Simulation summary

Mg$_6$SiO$_8$ (space group Fm$\bar{3}$m) by HSE → calculated direct gap E$_g$^dir 6.87 eV, ρ$_{calc}$ 3.50 g cm⁻³, decomposition energy ΔE$_d$ (compound minus competing phases) 39 meV atom⁻¹
La$_2$SrO$_4$ (space group Fd$\bar{3}$m) by HSE → N$_v$*K* (electrons, HSE06) 1, smallest principal electron effective mass (HSE06) 0.49 m_e, HSE06 electron effective mass along the heaviest direction 0.49 m_e, HSE06 minimum direct CB1–CB2 splitting near the CBM 0.12 eV, assured Fermi surface complexity factor for electrons from HSE06 1, assured electron density-of-states effective mass (HSE06) 0.48 m_e
SnSi26C27 (space group F-43m) by r²SCANh → calculated E$_g$^SOC 2.24 eV, ρ$_{calc}$ 3.45 g cm⁻³, decomposition energy ΔE$_d$ (compound minus competing phases) 48 meV atom⁻¹
In$_3$CuSe$_5$(101) surface (space group P1) by r²SCAN+rVV10 → E$_{surf}$ 0.51 J m-2
X1-Gd$_2$SiO$_5$, neutral O vacancy ($\mathrm{V_{O}}$), O-rich conditions by r²SCAN → ΔE$_f$ 5.68 eV
TiHf$_3$O$_8$ (space group I$\bar{4}$2m), Tl substituting for Hf ($\mathrm{Tl_{Hf}}$) by the study of a defect (r²SCAN, along one configuration coordinate) → full width at half maximum of the defect emission at 300 K 0.75 eV, Huang–Rhys parameter S of the defect center 32.2
Al$_4$SiC$_4$ (space group P6$_3$cm) by r²SCAN → V/N 11.2 Å^3/atom [measured: Al4SiC4 (P63mc): volume = 11.20 Å³/atom (298 K, diffraction)]
Ta$_3$AgO$_8$ (space group P2$_1$/c) by HSE → calculated band gap 3.78 eV
Ag$_9$Ge$_2$O$_{11}$N (space group P1) by r²SCAN → V/N 14.4 Å^3/atom
Y3Sn4 (space group Cmcm), (114) surface by r²SCAN → E$_{surf}$ 0.86 J m-2
Zn(BF4)F (space group C2/c) by HSE → calculated direct gap E$_g$^dir 7.84 eV
Co$_2$Y$_{13}$ (space group P$\bar{1}$) by r²SCAN → maximum atomic magnetic moment μ$_{max}$ 0.22 Bohr magnetons, J$_s$ 0.00 T, absolute spin polarisation at the Fermi level 0.00 %, energy by which FM order is favored over the best competing order -7 meV per magnetic atom
Sn$_4$In$_2$NiLu$_2$ (space group Cmmm) by r²SCAN → magnetic moment per atom 0.00 μB per atom
Al$_3$LuSiC$_4$ (space group P3m1) by HSE → calculated band gap 1.35 eV
delafossite CuPrO$_2$ by r²SCAN → formation energy from the elements -2.40 eV/atom
HfTi3N4 (space group Pm-3m), interstitial Br by r²SCAN → ΔV$_{rel}$(Br_i) 29.1 Å3, difference in total cell magnetic moment (with minus without one interstitial Br atom) 0.00 Bohr magnetons
Sc5Pt6Cd (space group Immm) by r²SCAN → formation energy from the elements -1.20 eV/atom
Ni2Rh13 (space group P-1) by r²SCAN → modulus of rigidity (G) 145 GPa, Young's modulus E 367 GPa
LaPdAg2 (space group I4/mmm), (001) surface by r²SCAN → E$_{surf}$ 0.66 J m-2
Sn$_6$SiO$_8$ (space group F$\bar{4}$3m) by r²SCAN → ρ$_{calc}$ 5.19 g cm⁻³, decomposition energy ΔE$_d$ (compound minus competing phases) 54 meV atom⁻¹, cohesive energy 4.80 eV/atom
Rh$_4$CeB$_4$ (space group P4$_2$/nmc) by r²SCAN → maximum atomic magnetic moment μ$_{max}$ 0.58 Bohr magnetons, J$_s$ 0.00 T, absolute spin polarisation at the Fermi level 0.00 %, energy by which FM order is favored over the best competing order -14 meV per magnetic atom
FeZr$_{16}$Si$_7$ (space group I422) by r²SCAN → V/N 19.4 Å^3/atom
AlPr2Te (space group Cmcm) by r²SCAN → E$_{form}$ of the lowest-energy stoichiometric antisite pair 0.91 eV
Zn$_3$Rb$_2$S$_4$ (space group Ibam) by HSE → calculated band gap 3.83 eV